Compound, Symmetry, System, Functional, Result, lab value
monoclinic KClO3, P21/m, on the r2SCAN structure, diffusion Monte Carlo, cohesive energy (Ec) 2.78 eV per atom, -
CuSiO3·H2O dioptase, -, -, MS2, bulk modulus B 97 GPa, -
YAg2, I4/mmm, -, B3LYP, lattice constant a 3.813 Å; length of lattice vector c 9.274 Å, "a = 3.701, c = 9.201 Å (MoSi2 type)"
alpha-MnMoO4, C2/m, -, B3LYP, V/N 14.8 A^3/atom, volume 14.23 Å³/atom (diffraction)